First-principles data

1. YLi3 (Fm-3m): DFT-PBEsol (remark: without LO-TO splitting) highest zone-center phonon 322 cm⁻¹
2. tetragonal CoPt2NiAl4 (I4mm, tetragonal), (001)-plane biaxial strain: +2%, cell clamped out of plane: DFT-PBEsol (remark: doubtful) energy relative to the unstrained cell 11.20 meV/atom
3. cubic CaB6 (Pm-3m, cubic), ε_biax = +0.8% in the (110) plane: PET-OMat-S+D3(BJ) (machine-learned potential) volume 10 Å³ per atom; vs measured: unstrained CaB6 (Pm-3m): volume 10.21 Å³/atom (diffraction)
4. hexagonal Sc6FeSb2 (P-62m, hexagonal), (0001)-plane biaxial strain: -3%, cell clamped out of plane: PET-OMAD-S (machine-learned potential) energy relative to the unstrained cell 23.57 meV/atom, mean in-plane stress, positive in tension -6.308 GPa
5. monoclinic Ga5AlP6 (Cm, monoclinic), ε_biax = -2% in the (001) plane: PET-OMAD-S+D3(BJ) (machine-learned potential) volume 19 Å³ per atom
6. B2AlAs3 (Imm2): DFT-PBE volume 17 Å³ per atom
7. orthorhombic PtSn4 (Ccce, orthorhombic): DFT-PBE density of states within about 0.2 eV of the Fermi level 0.340 states/eV per atom
8. trigonal Co3Ni4Sn4 (P3m1, trigonal): DFT (LDA) formation energy -0.1 eV per atom
9. monoclinic VCl2 (C2/m, monoclinic): optB88-vdW magnetic moment 0.0 μB per atom
10. rhombohedral ordered ScIn0.5Ga0.5O3 (R3, rhombohedral), ε_biax = +1.5% in the (0001) plane: MACE-MPA-0 (machine-learned potential) volume 12 Å³ per atom
11. tetragonal Pb3S2Te (I4/mmm, tetragonal): PET-OMat-S (machine-learned potential) volume 30 Å³ per atom
12. LaYGeI2, two-dimensional crystal, isotropic in-plane strain of +0.75%: HSE06@PBE calculated smallest direct gap 1.052 eV
13. L12 MgAg3 (Pm-3m, cubic), ε_biax = +1.5% in the (001) plane: DFT-PBEsol density of states within about 0.2 eV of the Fermi level 0.289 states/eV per atom, mean Fermi velocity 12.14 10⁵ m/s, mean in-plane stress, positive in tension 1.434 GPa
14. clausthalite (PbSe), ε_biax = +2% in the (111) plane: DFT-PBE energy relative to the unstrained cell 4.987 meV/atom, mean in-plane stress, positive in tension 1.322 GPa
15. orthorhombic W2MoO9 (Cmmm, orthorhombic), (001)-plane biaxial strain: -4.5%, cell clamped out of plane: HSE06@PBE calculated smallest direct gap 2.800 eV
16. γ-MoNi3, in the NbNi3 lattice: DFT (LDA) density of states within about 0.2 eV of the Fermi level 0.852 states/eV per atom
17. orthorhombic YB3O6 (Ibam, orthorhombic): HSE06@PBE calculated band gap 7.0 eV
18. trigonal Mo3CrS4Se4 (P3m1, trigonal), [11-20] axis strained uniaxially by -0.8%: GFN1-xTB (tight binding) (remark: doubtful: it relaxed to a cell whose proportions differ from the given one's by over 8%) volume 18 Å³ per atom
19. Pb3ZrTi2O9 (Pm): DFT-PBEsol (remark: doubtful) hole mass (harmonic mean over directions) 0.508 m_e
20. orthorhombic NbWMo2S8 (Imm2, orthorhombic), ε_biax = +1% in the (010) plane: PBE+D3(BJ) calculated band gap 0.0 eV
21. CdSeMoO6, two-dimensional crystal: HSE06@PBE calculated smallest direct gap 5.085 eV
22. cubic Cs3AlF6, [110] axis strained uniaxially by +1%: PET-MAD-S 1.6 (machine-learned potential) energy relative to the unstrained cell 0.147 meV/atom, uniaxial stress, positive in tension 0.242 GPa
23. hexagonal Cd2ZnO3 (P-6m2, hexagonal): SevenNet-0 (machine-learned potential) bulk modulus 113 GPa
24. orthorhombic TaNbMoSi6 (P222_1, orthorhombic), ordered, space group P2221, 0% unlike pairs: DFT-PBE formation energy -0.5 eV per atom